rock-salt ThS | r²SCAN | volume 23 Å³/atom; vs observed: volume = 22.80 Å³/atom (diffraction)
Y2Sc2O (P4/mmm) | r²SCAN+rVV10 | volume 22 Å³/atom
K3ReN3 (P21/c) | r²SCAN | volume 20 Å³/atom
Sr$_{2}$CuCrO$_{3}$S (No. 129) | r²SCAN+rVV10 | volume 14 Å³/atom
Hf$_{5}$Zr$_{3}$N$_{2}$ (No. 72) | r²SCAN | volume 19 Å³/atom
HfRhSn (P-62m) | r²SCAN | volume 19 Å³/atom
CaAgPO4 (Cmcm) | r²SCAN | volume 13 Å³/atom
MnSnI$_{4}$ (No. 13) | r²SCAN+U+rVV10 | volume 38 Å³/atom
Ta$_{6}$CN$_{2}$ (No. 162) | r²SCAN | volume 13 Å³/atom
BiCdS$_{2}$Cl (No. 62) | r²SCAN | volume 24 Å³/atom; vs observed: volume = 23.76 Å³/atom (293 K, diffraction)
CoNi$_{7}$ (No. 225) | r²SCAN | volume 11 Å³/atom
TaNbO$_{4}$ (No. 65) | r²SCAN | volume 12 Å³/atom